First-principles data

Compound & Symmetry & System & Theory & Result & lab value \\
\hline
B2NP & R3m & +1.6% biaxial strain in the (11-20) plane & PBEsol & a 2.923 Å; lattice parameter c 14.64 Å; theoretical density 3.097 g/cm3; average nearest-neighbor distance ⟨d_NN⟩ 1.692 Å; shortest P nearest-neighbour distance 1.856 Å; longest P bond length in the first coordination shell 1.993 Å & - \\
BiNi2O6Sc & C2 & - & PBE+U & a 9.881 Å; unit-cell edge length b 5.466 Å; lattice parameter c 9.238 Å; lattice angle β of the conventional cell 113.8 ° & - \\
GeSi2O6 & C222 & +2% uniaxial strain along [010] & PBE & a 5.157 Å; unit-cell edge length b 9.286 Å; lattice parameter c 5.637 Å; theoretical density 2.766 g/cm3; average nearest-neighbor distance ⟨d_NN⟩ 1.639 Å; shortest Ge nearest-neighbour distance 1.747 Å & - \\
monoclinic tantalum ditelluride & C2/m & -2% uniaxial strain along [100] & PBE+D3(BJ) & a 14.21 Å; unit-cell edge length b 3.628 Å; lattice parameter c 9.258 Å; theoretical density 9.678 g/cm3; average nearest-neighbor distance ⟨d_NN⟩ 2.736 Å; shortest Ta nearest-neighbour distance 2.669 Å & TaTe2 (C2/m): a = 14.76, b = 3.63, c = 9.32 Å (X-ray diffraction at room temperature, on the paper's own axes); unstrained TaTe2 (monoclinic, C2/m): density = 9.4 g/cm³ (298 K) \\
NaBiHf2O6 & P4/mmm & - & r2SCAN & a 4.057 Å; lattice parameter c 8.183 Å; theoretical density 8.443 g/cm3; average nearest-neighbor distance ⟨d_NN⟩ 2.191 Å; shortest Hf nearest-neighbour distance 2.023 Å; longest Hf bond length in the first coordination shell 2.069 Å & - \\
Ba2O9SrTi3 & Cmmm & -2% biaxial strain in the (001) plane & PBEsol & a 5.474 Å; unit-cell edge length b 16.40 Å; lattice parameter c 4.002 Å; theoretical density 6.006 g/cm3; average nearest-neighbor distance ⟨d_NN⟩ 2.101 Å; shortest Ba nearest-neighbour distance 2.735 Å & - \\
spinel zinc indate & - & - & PBE & a 9.054 Å; theoretical density 6.426 g/cm3; average nearest-neighbor distance ⟨d_NN⟩ 2.100 Å; shortest Zn nearest-neighbour distance 2.057 Å; longest Zn bond length in the first coordination shell 2.057 Å & - \\
NbS8W3 & Pmm2 & - & PBE+D3(BJ) & a 3.193 Å; unit-cell edge length b 11.98 Å; lattice parameter c 5.536 Å; theoretical density 7.063 g/cm3; average nearest-neighbor distance ⟨d_NN⟩ 2.413 Å & - \\
Ge3Ta5 & I4/mcm & +0.5% biaxial strain in the (001) plane & r2SCAN & a 6.664 Å; lattice parameter c 11.98 Å; theoretical density 14.02 g/cm3; average nearest-neighbor distance ⟨d_NN⟩ 2.638 Å; shortest Ta nearest-neighbour distance 2.589 Å; longest Ta bond length in the first coordination shell 3.147 Å & unstrained Ge3Ta5 (α, I4/mcm): a = 6.599, c = 12.01 Å \\
MgO5V2 & Cmcm & - & PBE+U & a 3.722 Å; unit-cell edge length b 10.16 Å; lattice parameter c 11.22 Å & a = 3.692 Å (X-ray diffraction, on the paper's own axes) \\
CdS3SeZn3 & Pm & +1% biaxial strain in the (001) plane & PBEsol & a 6.501 Å; unit-cell edge length b 3.942 Å; lattice parameter c 6.729 Å; theoretical density 4.658 g/cm3; average nearest-neighbor distance ⟨d_NN⟩ 2.364 Å; shortest Zn nearest-neighbour distance 2.307 Å & - \\
wurtzite indium nitride & P6_3mc & - & PBEsol & a 3.532 Å; lattice parameter c 5.707 Å; theoretical density 6.940 g/cm3; average nearest-neighbor distance ⟨d_NN⟩ 2.153 Å; minimum nearest-neighbour distance for In 2.153 Å & a = 3.533, c = 5.692 Å, density = 6.78 g/cm³ (wurtzite) \\
B8N7P & Pm & -0.8% uniaxial strain along [010] & PBEsol & a 4.596 Å; unit-cell edge length b 2.613 Å; lattice parameter c 8.799 Å; theoretical density 3.439 g/cm3; average nearest-neighbor distance ⟨d_NN⟩ 1.579 Å; shortest P nearest-neighbour distance 1.765 Å & - \\
HfN3Nb2 & I4/mmm & +1% biaxial strain in the (110) plane & r2SCAN & a 3.148 Å; lattice parameter c 13.71 Å; theoretical density 9.930 g/cm3; average nearest-neighbor distance ⟨d_NN⟩ 2.195 Å; shortest N nearest-neighbour distance 2.178 Å; longest N bond length in the first coordination shell 2.465 Å & - \\
ordered Sc0.75In0.25N & R-3m & -4.5% uniaxial strain along [0001] & PBEsol & a 3.239 Å; lattice parameter c 29.70 Å; theoretical density 5.643 g/cm3; average nearest-neighbor distance ⟨d_NN⟩ 2.229 Å; shortest N nearest-neighbour distance 2.209 Å; longest N bond length in the first coordination shell 2.284 Å & - \\
Co3NiSi8 & Cmmm & +1.6% biaxial strain in the (010) plane & PBE & a 7.705 Å; unit-cell edge length b 10.55 Å; lattice parameter c 3.857 Å; theoretical density 4.875 g/cm3; average nearest-neighbor distance ⟨d_NN⟩ 2.323 Å; shortest Co nearest-neighbour distance 2.317 Å & - \\